Calculated properties

Compound  Space group  System  Theory  Result  expt.
manganese dinitrate  Pa-3  -  r2SCAN meta-GGA  density 2.65 g/cm^3; energy above the lowest-energy combination of other phases 101 meV atom⁻¹; cohesion energy 4.00 eV atom⁻¹  Mn(NO3)2 (orthorhombic): density = 2.2 g/cm³ (298 K)
CsMnP  P4/nmm  -  r2SCAN+rVV10  net magnetization 0.00 μB per atom  -
ZrCoGa5  P4/mmm  -  r2SCAN+rVV10  atomic volume 15.7 A^3/atom  -
IrSbS  Pca2_1  -  r2SCAN+rVV10  theoretical band gap 1.25 eV  -
BaCuBr3  P2_1/c  (100) slab  r2SCAN+rVV10  ionisation energy 5.40 eV  -
Ba2Cd2(PO4)2(SeO3)  P21/c  -  an estimate of Ce³⁺'s light (r2SCAN+U ΔSCF and a learned potential's force constants)  estimated Stokes shift for trivalent cerium 0.49 eV; est. emission FWHM per band (Ce³⁺ doublet, 300 K) 276 meV  -
Cu3AuGa  Pnma  -  r2SCAN meta-GGA  net magnetization 0.00 μB per atom  -
Mg6Pb2Si  Immm  -  r2SCAN meta-GGA  compression modulus 47 GPa  -
Sc5GeS5  C2/m  -  r2SCAN meta-GGA  net magnetization 0.00 μB per atom  -
SrBePF  P4/nmm  -  G₀W₀@r2SCAN (with r2SCAN's spin-orbit coupling added)  theoretical Eg^dir (G0W0+SOC) 2.57 eV; theoretical energy of the minimum direct gap above Eg in G₀W₀ with SO coupling 0.00 eV  -
PdAu6Zn2  P4_2/mnm  -  r2SCAN meta-GGA  formation enthalpy -0.18 eV atom⁻¹  -
PdGe15Te8Se8  P1  -  r2SCAN meta-GGA  net magnetization 0.00 μB per atom  -
ordered Sb2Se2.625S0.375  P-1  interstitial Co  the study of a defect (r2SCAN+rVV10, against HSE06's band edges)  defect formation energy at mid-gap under the most favorable growth conditions 1.26 eV; formation energy of the interstitial with the Fermi level at midgap, referenced to the pure element 0.60 eV  -
BaCu2Ga3  Cmcm  (100) slab  r2SCAN meta-GGA  r2SCAN E_ads(NH3, molecular) -0.59 eV  -
Ni2GaSbO6  R3  neutral O vacancy  r2SCAN meta-GGA  total magnetic moment change ΔM upon vacancy formation 0.00 μB  -
Er7Ni2Te2  Imm2  (010) surface, no spin  r2SCAN+rVV10  surface energy γ 1.10 J/m^2  -
VFeCo4Ga2  P4/mmm  -  r2SCAN meta-GGA  net magnetization 0.00 μB per atom  -
Y3Ir  Pnma  -  r2SCAN meta-GGA  net magnetization 0.00 μB per atom  -
Ti3TaN2  Cmcm  (011) slab  r2SCAN meta-GGA  surface energy γ 2.51 J/m^2  -
Sm2BiO2  I4/mmm  -  r2SCAN meta-GGA  density 8.37 g/cm^3; energy above the lowest-energy combination of other phases -88 meV atom⁻¹; density of states at the Fermi level 0.13 per eV per atom  -
BaNd2S4  I-42d  -  r2SCAN+rVV10  formation enthalpy -2.43 eV atom⁻¹  -
TbMnO4  I4_1/amd  -  r2SCAN+U  compression modulus 139 GPa  -
ZrNbAl6  P4/mmm  -  r2SCAN meta-GGA  formation enthalpy -0.48 eV atom⁻¹  -
calcite-type indium(III) borate  R-3c  -  DD-RSH-CAM  theoretical electronic band gap from the dielectric-dependent range-separated hybrid DD-RSH-CAM 6.49 eV  band gap = 5.4 eV (powder)